{"formula": "cubic strontium fluoride", "case": "ε_biax = +0.5% in the (110) plane", "experimental value": "unstrained SrF2 (Fm-3m): volume = 16.26 Å³/atom (diffraction)", "xc": "r2SCAN meta-GGA", "volume per atom [Å3/atom]": 16.3}